zinc tin trioxide (space group #72) by PBE0@PBE -> theoretical smallest direct gap 3.869 eV; vs experimental value: ZnSnO3 (R-3): band gap = 3.7 eV (powder, optical absorption)
Nb3Si (space group #221) by PBE -> formation energy -0.25 eV/atom
CaO4Sn2Zn (space group #107), +2% biaxial (001) strain at constant perpendicular cell length by PBE+D3(BJ) (remark: doubtful) -> energy relative to the unstrained cell 5.446 meV/atom
L12 AgAu3 (space group #221), +1.5% biaxial (001) strain at constant perpendicular cell length by BLYP -> density of states within about 0.2 eV of the Fermi level 0.301 states/eV per atom, mean Fermi velocity 10.40 10⁵ m/s, energy relative to the unstrained cell 5.428 meV/atom, mean in-plane stress, positive in tension 2.776 GPa